First-principles data

Crystal, Symmetry, System, Theory, Remark, Calculated Eg [eV], measured
TaMoN2, P3m1, +1% uniaxial strain along [0001], WC, -, 0.0, -
rhombohedral MoSTe, R3m, -, HSEsol, -, 0.7, -
hexagonal VSSe, P6₃mc, using the SnSSe cell parameters, PBE, -, 0.0, -
HfTi2MoN4, P3m1, at 1.5 GPa, PBEsol, -, 0.0, -
monoclinic Al₃GaO₆, Cm, ε_biax = +4.5% in the (010) plane, PBE, -, 3.0, "Al3GaO6 (alloy, R-3c): band gap 7.88 eV (film, XPS energy-loss onset)"
OsRuAl4, C2/m, -, PBE, doubtful: the gap is so narrow that the bands may be crossed or inverted, 0.1, -
monoclinic ScAgI₄, P2/m, -, HSE06, -, 1.9, -
orthorhombic Na₂MgSe₂, Ibam, -, LAK, -, 3.2, -
CuBr-IV, P4/nmm, ε_biax = +0.75% in the (001) plane, HSE06, doubtful: the cell may not be fully relaxed, 2.4, "unstrained CuBr (γ, F-43m): band gap 3.08 eV (0 K, direct)"
monoclinic Ge₂SiN₄, Pm, "+2% uniaxial deformation along [010], cell otherwise fixed", HSE06@PBE, -, 4.4, -
orthorhombic Al₃TaO₇, Cmmm, -, HSE06@PBE, -, 3.0, -
orthorhombic WMoC₂, Pmm2, "+1.6% uniaxial deformation along [010], cell otherwise fixed", r²SCAN, -, 0.0, "unstrained WMoC2 (hexagonal, P-6m2): band gap 0 eV (a metal, no gap)"
M'-YTaO4, P2/c, -, HSE06@PBE, -, 6.0, "optical gap 5.1 eV (at an unstated temperature, from absorption and luminescence, on a powder)"
monoclinic Ge₃Si₃N₈, C2, ε_biax = -3% in the (100) plane, PBEsol, -, 3.0, -
trigonal GaAlN₂, P3m1, ε_biax = +0.75% in the (0001) plane, HSE06@PBE, -, 3.9, -
orthorhombic GeSi₂N₄, Imma, "+2.4% uniaxial deformation along [100], cell otherwise fixed", PBE+D3, -, 1.7, -